Crystal; Symmetry; System; Theory; Remark; Result; experimental value
FeNiZn4Cd2; P4/mmm; -; DFT-PBEsol; -; "near-Fermi-level density of states (DOS, window half-width ≈ 0.2 eV) 0.503 states/eV per atom; near-E_F spin polarization -33.13 %; maximum spin magnetic moment on a single atom 2.229 μ_B"; -
L10 CoNi; P4/mmm; started as Cmmm; LAK; -; "near-Fermi-level density of states (DOS, window half-width ≈ 0.2 eV) 0.613 states/eV per atom; mean magnitude of the group velocity on the Fermi surface 4.833 10⁵ m/s; near-E_F spin polarization -58.05 %; maximum spin magnetic moment on a single atom 1.983 μ_B"; CoNi (Fm-3m): ordered moment 1.8 μB (for Co, neutron diffraction)
Ag2Te3; Fdd2; -; PBEsol+D3; -; near-Fermi-level density of states (DOS, window half-width ≈ 0.2 eV) 0.120 states/eV per atom; -
Pd7Si; Fm-3m; -; DFT-PBEsol; -; formation energy from the elements -0.24 eV per atom; -
SnGe4SiN8; I-4; -; SCAN+rVV10; doubtful; hole effective mass (harmonic mean over directions) 1.476 m_e; -
PtCuI₆; C2/m; -; PET-MAD-S 1.6 (machine-learned potential); doubtful: it includes the strain energy of another functional's geometry; formation energy from the elements -0.31 eV per atom; -
C10H6In2F4N4; C2/m; -; PBEsol+D3; doubtful: it includes the strain energy of another functional's geometry; formation energy from the elements -0.25 eV per atom; -
MnCo2Ni; I-4m2; -; PET-OMat-S (machine-learned potential); -; B_0 131 GPa; -
TlCuSe; P4/nmm; -; DFT (LDA); -; "C44 6.77 GPa; isotropic Poisson ratio (VRH) 0.399"; -
Ru₄CrV₅; P4/mmm; -; DFT-r2SCAN; -; volume 13.1 Å³/atom; -
CuCoNb₂; I4/mmm; under uniaxial strain of +1.5% in the [110] direction; r2SCAN+rVV10; -; volume 14.4 Å³/atom; -
Au₂Ni₆La₄SiGe₇; I4̄2m; -; DFT-HSE06; -; formation energy from the elements -0.73 eV per atom; -
Al₂In₆Ba; P4/mmm; -; DFT-HSE06; -; formation energy from the elements -0.11 eV per atom; -
CdZn₂Y₂; P4/mbm; fixed Y₂Zn₂In cell; DFT-PBEsol; doubtful; near-Fermi-level density of states (DOS, window half-width ≈ 0.2 eV) 1.063 states/eV per atom; -
Ga₂MnSe₄; I4̄; -; DFT-HSE06; -; "maximum spin magnetic moment on a single atom 4.494 μ_B; median photon energy hν for optical transitions 6.355 eV"; ordered moment 4.8 μB (for Mn, neutron powder diffraction at 4.2 and 3 K)
C₄H₄TlI₃N₂; P1̄; under 2 GPa pressure; rVV10; doubtful; hole effective mass (harmonic mean over directions) 4.871 m_e; -
CdZn3O4; R-3m; +2% biaxial strain in the (0001) plane, other dimensions held; DFT-HSE06; -; "calculated minimum vertical band gap 1.817 eV; median photon energy hν for optical transitions 8.585 eV"; CdZn3O4 (alloy, P63mc): band gap 2.46 eV (film, near-band-edge luminescence)
BiAgSr₂; Fm3̄m; -; PET-OMAD-S (machine-learned potential); -; volume 31.1 Å³/atom; -
L12 AlFe₃; -; -; DFT-r2SCAN; -; net magnetic moment μ 1.80 μB/atom; AlFe3 (Fm-3m): saturation moment per atom 1.3 μB
Y₃Ga₂N₅; C2/m; -; SevenNet-l3i5 (machine-learned potential); -; volume 13.3 Å³/atom; -
Zn₃Pb₃SeTe₅; Cm; -; MACE-MPA-0 (machine-learned potential); doubtful: it relaxed to a cell whose proportions differ from the given one's by over 8%; frequency of the lowest Γ-point optical mode (negative values denote imaginary frequencies) 19.84 1/cm; -
BiIn₄; P3̄m1; -; DFT-PBEsol; -; formation energy from the elements 0.02 eV per atom; -
SnZrS₂Se₂; C2/m; -; r2SCAN+rVV10; -; "ρ_calc 4.807 g cm⁻³; average nearest-neighbor distance ⟨d_NN⟩ 2.620 Å; unit-cell parameter a 13.89 Å; b 3.720 Å; c-axis lattice parameter 6.509 Å; angle between the a and c axes of the conventional cell 117.4 degrees"; -
Sn₂MgSrSe₄; Imma; 62% unlike-species pairs, Imma ordering; DFT-r2SCAN; -; relative energy vs. P2/m ordering -24.06 meV per atom; -